Calculated properties

We ran PBEsol on MgLaLuO4 (space group I4mm) (under 3 GPa pressure) and found that its computed smallest valence-to-conduction band gap at the same k-point is 2.907 eV.

When Hg2SeTe (space group P-4m2) is calculated with PBE (remark: without LO-TO splitting), the highest phonon wavenumber at q = 0 (without LO–TO splitting) is 137 cm^-1.

We ran HSE06 on a sheet of GeSb2Te4 (on the lattice of SnSb2Te4) (remark: doubtful: the step to a band edge, which was taken from another method's bands, may not hold here) and found that its computed bandgap energy is 1.0 eV.

We ran HSE06@PBE on CaCH2O3Cl (space group C2/m) (-0.5% biaxial strain in the (001) plane) and found that its computed bandgap energy is 5.2 eV.

We ran rev-vdW-DF2 on WMoSe2Te2 (space group P3m1) (+0.75% [11-20] uniaxial strain) and found that its computed smallest valence-to-conduction band gap at the same k-point is 1.097 eV.

When HgZnO2 (space group P3m1) is calculated with PBEsol (remark: without LO-TO splitting), the highest phonon wavenumber at q = 0 (without LO–TO splitting) is 560 cm^-1.

When TiMoS3Se (space group P3m1) is calculated with SevenNet-0 (machine-learned potential) (remark: doubtful: it includes the strain energy of another functional's geometry), the E_form is -1.0 eV atom⁻¹.

When a 2D form of CoCl2 (in-plane uniaxial ε = +1%, ⊥ shortest lattice translation) is calculated with PBE, the ionization energy is 6.3 eV.

We ran PBE+rVV10L on CrMoCN (space group P3m1) and found that its magnetic moment is 0.2 μB per atom.

We ran LDA on Sn3SSe5 (space group P3m1) and found that its computed smallest valence-to-conduction band gap at the same k-point is 0.653 eV. Measurements on Sn3SSe5 (alloy, P-3m1) find an optical gap of 1.41 eV (300 K, piezoreflectance).

We ran PBEsol on InGaNSb (space group P3m1) (+2% biaxial strain in the (0001) plane) (remark: doubtful) and found that its Fermi velocity averaged over the Fermi surface is 4.048 10⁵ m/s and its energy relative to the unstrained structure is 6.715 meV atom⁻¹.

We ran r²SCAN on Ti2TaNbRu4 (space group P4/mmm) (+1% [110] uniaxial strain) and found that its cell length a is 4.420 Å, its c-axis length is 6.216 Å, its D_calc is 10.58 g/cm3, its nearest-neighbor distance averaged over all atoms is 2.699 Å, its shortest bond length from Ti to its first coordination sphere is 2.695 Å and its maximum first-shell bond length around titanium is 2.708 Å.

When YScN2 (space group C2/m) (C2/m order) is calculated with PBEsol, the V/N is 13 Å³/atom.

We ran PBE on In3Pb (space group Cmmm) (lattice fixed to that of In3Ga) and found that its density of states within about 0.2 eV of the Fermi energy is 0.414 states/eV per atom and its Fermi velocity averaged over the Fermi surface is 11.48 10⁵ m/s.

When MgZnO2 (space group Cm) (+3% [010] uniaxial strain) is calculated with r2SCAN+rVV10, the directionally averaged hole effective mass (harmonic mean) is 1.211 mₑ.

When GdCo3B2 (space group P6/mmm) (-1.5% [0001] uniaxial strain) is calculated with LDA (VWN), the density of states within about 0.2 eV of the Fermi energy is 0.552 states/eV per atom, the spin polarization near the Fermi level is -2.70 % and the largest local magnetic moment (spin contribution) is 6.898 Bohr magnetons.

We ran PBEsol on B2AlSb3 (space group I-4m2) and found that its bulk modulus B0 is 82 GPa.

We ran PBEsol on VN (space group P6_3/mmc) ((0001)-plane biaxial strain: +0.5%) and found that its strain along the (0001) plane normal is -0.241 %.

We ran PBE on a 2D form of NbSeTe (+2% equibiaxial in-plane strain) and found that its electron work function is 5.1 eV.

We ran LDA on MnAu2Al (space group Fm-3m) and found that its V/N is 15 Å³/atom.

We ran MACE-MPA-0 (machine-learned potential) on Ba2TiNbO6 (space group P4/mmm) and found that its Hill shear modulus is 87.56 GPa, its Young's modulus (Voigt–Reuss–Hill average) is 221.7 GPa, its c11 is 285.6 GPa, its c12 is 96.83 GPa, its c13 is 98.70 GPa and its c33 is 263.2 GPa.

When InGaP2 (space group P3m1) ((0001)-plane biaxial strain: -1.6%) is calculated with PET-OMat-S (machine-learned potential) (remark: without LO-TO splitting), the highest phonon wavenumber at q = 0 (without LO–TO splitting) is 345 cm^-1. Measurements on unstrained InGaP2 (alloy, F-43m) find a highest zone-centre phonon of 372 cm⁻¹ (infrared transmission).

We ran LDA (VWN) on VSnS4 (space group P2/m) and found that its density of states within about 0.2 eV of the Fermi energy is 0.521 states/eV per atom, its spin polarization near the Fermi level is 24.26 % and its largest local magnetic moment (spin contribution) is 0.435 Bohr magnetons.

We ran TPSS on AlB2N3 (space group Cmc2_1) ((010)-plane biaxial strain: +1.6%) and found that its computed bandgap energy is 4.7 eV.

When In5P3As2 (space group I-4m2) is calculated with SevenNet-0 (machine-learned potential), the V/N is 27 Å³/atom.

We ran PBE on PdAg2Cu3Sn2 (space group Pm) and found that its cell length a is 4.994 Å, its b-axis length is 4.555 Å, its c-axis length is 5.826 Å, its D_calc is 9.400 g/cm3, its nearest-neighbor distance averaged over all atoms is 2.757 Å and its interaxial angle β in the conventional cell is 90.62 degrees.

When a 2D form of BiSbSeTe2 (+1.5% equibiaxial in-plane strain) is calculated with PBEsol, the nearest-neighbor distance averaged over all atoms is 3.010 Å, the thickness excluding van der Waals radii is 7.002 Å, the shortest bond length from Te to its first coordination sphere is 2.988 Å and the maximum first-shell bond length around tellurium is 3.033 Å.

We ran PET-OMat-S (machine-learned potential) on La2S2Te (space group I4/mmm) (at 6 GPa) and found that its V/N is 27 Å³/atom.

When VFe4ZnO8 (space group Imm2) is calculated with r²SCAN, the largest local magnetic moment (spin contribution) is 4.050 Bohr magnetons.

We ran PBE+D3(BJ) on CaSnO2 (space group P4mm) (remark: doubtful: the cell is unstable against strain in DFT) and found that its c11 is 72.27 GPa, its c12 is 80.91 GPa, its c13 is 25.43 GPa, its c33 is 24.08 GPa and its c44 is 8.65 GPa.

When In2AlAs3 (space group I-4m2) (-3% uniaxial strain along [110]) is calculated with LDA, the computed bandgap energy is 0.0 eV.

When NbMo3S8 (space group Pmm2) (+3% [001] uniaxial strain) is calculated with PBE+D3(BJ), the V/N is 18 Å³/atom.